Calculated properties

According to DFT-r2SCAN, Hf3ZrO8 (C222) has a V/N of 14.0 Å3/atom.
According to DFT-PBEsol, V2HfSi (Fm-3m, no. 225) (remark: doubtful) has a V/N of 14.3 Å3/atom.
According to PET-OMat-S (machine-learned potential), Ge6S3Se2Te (P2/m) has a V/N of 22.5 Å3/atom.
According to PBE+D3(BJ), W2SSe3 (P3m1) has a V/N of 19.2 Å3/atom.
According to SevenNet-0+D3(BJ) (machine-learned potential), AlInGa2O6 (P-3m1) has a V/N of 10.8 Å3/atom.
At the DFT-PBEsol level, KScPb2O6 (Amm2, no. 38) (at 12 GPa) shows a V/N of 13.7 Å3/atom.
According to PET-MAD-S 1.6 (machine-learned potential), TlCl (Pm-3m) has a V/N of 28.3 Å3/atom. In the lab, it shows a volume of 29.68 Å³/atom (diffraction).
According to DFT-PBE, PbCl2-type barium fluoride has a V/N of 18.6 Å3/atom. When BaF2 (Fm-3m) is measured, the volume is 19.86 Å³/atom (diffraction).
According to PET-OMAD-S (machine-learned potential), tantalum tetratelluride (P4/mcc, no. 124) has a V/N of 28.8 Å3/atom. In the lab, TaTe4 (P4cc) shows a volume of 28.89 Å³/atom (diffraction).
At the DFT-PBEsol level, MnFePd3Ni3 (Pmmm, no. 47) shows a V/N of 12.5 Å3/atom.
According to DFT (LDA), Sr2ZnWO6 (P21/c) (-2% biaxial strain in the (001) plane) has a V/N of 11.9 Å3/atom. In the lab, unstrained Sr2ZnWO6 (P21/c) shows a volume of 12.52 Å³/atom (diffraction).
At the DFT-PBE level, Pb2Sn2Se3S (I4/mmm, no. 139) (at 1 GPa) shows a V/N of 28.1 Å3/atom.
At the DFT-r2SCAN level, Lu4Ti3O12 (R-3, no. 148) (at 8 GPa) shows a V/N of 10.6 Å3/atom.
According to PBEsol+D3(BJ), hexagonal perovskite cesium magnesium chloride (+1% biaxial strain in the (0001) plane) has a V/N of 26.3 Å3/atom.
At the MACE-MPA-0 (machine-learned potential) level, trizinc diantimonide (Pn-3m, no. 224) (at 1.5 GPa) shows a V/N of 25.5 Å3/atom.
At the rev-vdW-DF2 level, Mn4SeTe3 (Pmm2) shows a V/N of 24.9 Å3/atom.
According to MACE-MPA-0 (machine-learned potential), Li2TaNbO6 (R-3, no. 148) (+1% uniaxial strain along [11-20]) has a V/N of 11.1 Å3/atom.
According to DFT-PBE, Nb4CN3 (Pmm2, no. 25) (at 12 GPa) has a V/N of 10.7 Å3/atom.
According to GFN1-xTB (tight binding), omega-phase titanium (+3% biaxial strain in the (10-10) plane) has a V/N of 18.8 Å3/atom. As measured, unstrained Ti (P63/mmc) has a volume of 17.64 Å³/atom (diffraction).
At the DFT-PBEsol level, Sr2RuSnO6 (I4/m, no. 87) shows a V/N of 12.6 Å3/atom.
According to PET-OMat-S+D3(BJ) (machine-learned potential), Ca3MnO4 (C2/m, no. 12) (+1% biaxial strain in the (010) plane) has a V/N of 13.2 Å3/atom.
According to PET-OMat-S+D3(BJ) (machine-learned potential), SiO2 (I-4m2) (+0.75% biaxial strain in the (100) plane) has a V/N of 21.4 Å3/atom. Experimentally, unstrained SiO2 (P3121) has a volume of 12.56 Å³/atom (diffraction).
At the DFT-PBE level, D022-TiGa3 shows a V/N of 15.9 Å3/atom. When it is measured, the volume is 15.67 Å³/atom (diffraction).
At the rev-vdW-DF2 level, SbFeO2S (Pmm2, no. 25) shows a V/N of 15.0 Å3/atom.
According to r2SCAN+rVV10, tin carbide (P-6m2, no. 187) has a V/N of 14.3 Å3/atom.
At the DFT-r2SCAN level, Al3As2Sb (C222, no. 21) shows a V/N of 25.0 Å3/atom.
At the DFT (LDA) level, ordered PtGe0.5Si0.5 (Pmc21, no. 26) (+0.75% uniaxial strain along [010]) shows a V/N of 15.2 Å3/atom.
At the PET-OMAD-S (machine-learned potential) level, GaInAsSb (R3m) shows a V/N of 28.6 Å3/atom.
At the DFT-PBEsol level, Ba3HfTi2O9 (Amm2, no. 38) (+2.4% uniaxial strain along [001]) shows a V/N of 13.5 Å3/atom.
At the PET-OMat-S+D3(BJ) (machine-learned potential) level, β-zirconium nitride chloride (-1.5% biaxial strain in the (0001) plane) shows a V/N of 16.8 Å3/atom. As measured, unstrained ZrNCl (R-3m) has a volume of 17.29 Å³/atom (diffraction).
At the DFT-PBE level, ZrNiSi2 (P4/mmm, no. 123) shows a V/N of 14.6 Å3/atom.
At the PET-MAD-S 1.6 (machine-learned potential) level, strontium digallide (P6/mmm, no. 191) (-4.5% uniaxial strain along [1-100]) shows a V/N of 24.7 Å3/atom.